DFT results

Compound  Symmetry  Case  Method  Remark  Result  measured
orthorhombic CuGeO3  Pmma  +0.5% biaxial strain in the (001) plane  r2SCAN+D3(BJ)  not the ground state  unit cell dimension a 8.291 Å; b-axis lattice constant 2.952 Å; lattice parameter c 4.819 Å; ρ$_{calc}$ 5.187 g/cc; mean nearest-neighbour distance 1.789 Å; distance from copper to the closest atom in its first coordination shell 1.935 Å  CuGeO3 (Pmma): a = 8.475, b = 2.943, c = 4.802 Å (on the paper's own axes); unstrained CuGeO3 (Pmma): density 5.1 g/cm³ (300 K)
B19 WIr  Pmma  under biaxial strain of -0.75% in the (010) plane  r2SCAN  -  unit cell dimension a 4.424 Å; b-axis lattice constant 2.778 Å; lattice parameter c 4.790 Å; ρ$_{calc}$ 21.22 g/cc; mean nearest-neighbour distance 2.708 Å; distance from iridium to the closest atom in its first coordination shell 2.708 Å  WIr (Pmma): a = 4.452, b = 2.76, c = 4.811 Å (diffraction, on the paper's own axes)
chalcopyrite CdGeP$_2$  I$\bar{4}$2d  under biaxial strain of -3% in the (110) plane  HSE06  -  unit cell dimension a 5.744 Å; lattice parameter c 10.52 Å; ρ$_{calc}$ 4.736 g/cc; mean nearest-neighbour distance 2.354 Å; distance from germanium to the closest atom in its first coordination shell 2.299 Å; maximum distance from Ge to its first-shell neighbors 2.320 Å  unstrained CdGeP2 (I-42d): a = 5.741, c = 10.775 Å; unstrained CdGeP2 (chalcopyrite, I-42d): density 4.48 g/cm³
tetragonal Ca$_8$SnGeP$_2$  I4/mmm  under an applied pressure of 2 GPa  r2SCAN  -  unit cell dimension a 6.990 Å; lattice parameter c 13.92 Å; ρ$_{calc}$ 2.801 g/cc; mean nearest-neighbour distance 3.000 Å; distance from calcium to the closest atom in its first coordination shell 2.988 Å; maximum distance from Ca to its first-shell neighbors 3.606 Å  -
cubic Hf$_4$CN$_3$  Pm$\bar{3}$m  -  PBEsol  -  unit cell dimension a 4.528 Å; ρ$_{calc}$ 13.73 g/cc; mean nearest-neighbour distance 2.264 Å  -
orthorhombic CuC$_2$N$_3$  Cmcm  under biaxial strain of -2% in the (001) plane  HSE06+D3  -  unit cell dimension a 3.506 Å; b-axis lattice constant 6.095 Å; ρ$_{calc}$ 2.564 g/cc; mean nearest-neighbour distance 1.290 Å; distance from nitrogen to the closest atom in its first coordination shell 1.163 Å; maximum distance from N to its first-shell neighbors 1.279 Å  CuC2N3 (Cmcm): a = 3.563, b = 6.111, c = 15.259 Å (293 K, powder X-ray diffraction, on the paper's own axes)
orthorhombic Cs$_2$AgTaSe$_4$  Fddd  -1% uniaxial deformation along [010]  PBEsol  -  unit cell dimension a 6.045 Å; b-axis lattice constant 14.31 Å; lattice parameter c 25.15 Å; ρ$_{calc}$ 5.316 g/cc; mean nearest-neighbour distance 2.734 Å; distance from silver to the closest atom in its first coordination shell 2.613 Å  -
Y2ScInN4  P4/mmm  -1.5% biaxial strain in the (001) plane  r2SCAN  -  unit cell dimension a 4.697 Å; lattice parameter c 4.789 Å; ρ$_{calc}$ 6.187 g/cc; mean nearest-neighbour distance 2.348 Å; distance from yttrium to the closest atom in its first coordination shell 2.348 Å; maximum distance from Y to its first-shell neighbors 2.395 Å  -
orthorhombic Sc$_2$AlN$_3$  Immm  +3.6% uniaxial deformation along [010]  HSE06  -  unit cell dimension a 3.043 Å; b-axis lattice constant 4.593 Å; lattice parameter c 9.111 Å; ρ$_{calc}$ 4.145 g/cc; mean nearest-neighbour distance 2.112 Å; distance from aluminum to the closest atom in its first coordination shell 2.073 Å  -
cubic MnGa  P2$_1$3  under an applied pressure of 15 GPa  r2SCAN  -  unit cell dimension a 4.688 Å; ρ$_{calc}$ 8.037 g/cc; mean nearest-neighbour distance 2.489 Å; distance from manganese to the closest atom in its first coordination shell 2.489 Å; maximum distance from Mn to its first-shell neighbors 2.891 Å; volume change -11.11 %  -
cubic MnTiF$_6$  Fm$\bar{3}$m  -  HSE06  -  unit cell dimension a 7.953 Å; ρ$_{calc}$ 2.862 g/cc; mean nearest-neighbour distance 1.896 Å; distance from titanium to the closest atom in its first coordination shell 1.865 Å; maximum distance from Ti to its first-shell neighbors 1.865 Å  MnTiF6 (VF3 type, R-3c): density 3.09 g/cm³ (powder, X-ray density)
ZnO  F-43m  -  r2SCAN  -  unit cell dimension a 4.563 Å; ρ$_{calc}$ 5.690 g/cc; mean nearest-neighbour distance 1.976 Å; mean interatomic distance between zinc and its 4 nearest neighbouring atoms 1.976 Å  a = 4.47 Å (zinc-blende); ZnO (zincite, P63mc): density 5.675 g/cm³ (at STP)